Y2PTe in R-3m by DFT-LDA -> density of states within about 0.4 eV of the Fermi energy 0.339 states/eV per atom
manganese diantimonide (MnSb2) in #205 by HSE06 hybrid DFT -> density of states within about 0.4 eV of the Fermi energy 0.310 states/eV per atom, spin polarisation of the electronic states near the Fermi level 7.87 %, highest spin moment of any atom 3.790 Bohr magnetons; vs experimental value: MnSb2 (Pnnm): ordered moment = 2.7 μB (for Mn, 4 K, powder neutron diffraction)
Ti2CuSn in #123, Cu-site Pt (Pt_Cu), 1 in 8 by HSE06 hybrid DFT -> density of states within about 0.4 eV of the Fermi energy 0.718 states/eV per atom
InGa2NAs2 in #1 by mBEEF -> density of states within about 0.4 eV of the Fermi energy 0.062 states/eV per atom
Mg5PdIn in P4/mmm by OFR2 -> density of states within about 0.4 eV of the Fermi energy 0.350 states/eV per atom
LaPtSn in #157 by optB88-vdW -> density of states within about 0.4 eV of the Fermi energy 0.405 states/eV per atom
CaAuAl in Pnma, neutral Ca-on-Au antisite, 24-atom cell by HSE06 hybrid DFT -> density of states within about 0.4 eV of the Fermi energy 0.383 states/eV per atom
Ti2Co3Ni in #166, Ti-site Ta (Ta_Ti), 1 in 8 by r2SCAN meta-GGA (remark: doubtful: the cells may be in different spin or electronic states, so their differences needn't come from the stated change) -> density of states within about 0.4 eV of the Fermi energy 0.972 states/eV per atom
CuNi5Sb2 in #139 by r2SCAN meta-GGA -> density of states within about 0.4 eV of the Fermi energy 0.742 states/eV per atom, ΔE_mix vs. Pm-3m Ni3Sb and Pm-3m Cu3Sb 10.49 meV atom⁻¹
MgZr3N in #63 by vdW-DF-cx -> density of states within about 0.4 eV of the Fermi energy 0.672 states/eV per atom
Ta3Nb4Mo in #229 by DFT (PBEsol) -> density of states within about 0.4 eV of the Fermi energy 1.241 states/eV per atom, highest Γ-point phonon frequency of the simulation cell 211.8 cm^-1, ΔE_mix vs. Im-3m Ta3Mo5 and Im-3m Ta3Nb5 12.07 meV atom⁻¹
ordered Mg0.25Cd0.75Te in #221 by TM -> density of states within about 0.4 eV of the Fermi energy 0.391 states/eV per atom, ΔE_mix vs. Fm-3m CdTe and Fm-3m MgTe 6.109 meV atom⁻¹